Simulation summary

According to PBEsol+D3(BJ), ZnSiN2 (R3m, #160) (+1.5% biaxial strain parallel to (10-10)) has a calculated bandgap energy of 0.63 eV.
At the TPSS level, HfZr2N3 (C2/m, #12) (uniaxial strain ∥ [001]: -3%) shows a calculated bandgap energy of 0.00 eV.
At the r2SCAN+D4 level, In2Al2N3Sb (P3m1, #156) (2 GPa) shows a calculated bandgap energy of 0.00 eV.
According to rev-vdW-DF2, Pt2InSb (Pmn2_1, #31) has a calculated bandgap energy of 0.00 eV.
According to GW (G0W0@PBE), Ca4Te3Se (Pm-3m) has a calculated bandgap energy of 2.83 eV.
At the r2SCAN level, VO (Cmcm, #63) shows a calculated bandgap energy of 0.00 eV.
According to revPBE, Ba2SnTiO6 (P4/mmm) has a calculated bandgap energy of 1.93 eV.
According to HSEsol, a 2D slab of Bi2SSe2 has a calculated bandgap energy of 1.41 eV.
At the HSE06@PBE level, Ga2PAs (Cmm2, #35) (ε = -3% along [100], all other strain components zero) shows a calculated bandgap energy of 1.78 eV. Measurements on unstrained Ga2PAs (alloy, F-43m) find a band gap of 2.0 eV (300 K).
According to LDA, WMoS2Se2 (P3m1, #156) has a calculated bandgap energy of 0.66 eV. Experiment gives WMoS2Se2 (alloy, P63/mmc) an optical gap of 1.74 eV (nanostructure, UV-Vis absorbance).
At the PBE level, ScInO3 (R3c, #161) (+1.2% biaxial strain parallel to (0001)) shows a calculated bandgap energy of 2.84 eV.
According to r2SCAN+D3(BJ), In2AlPAs2 (I-4m2) has a calculated bandgap energy of 0.91 eV.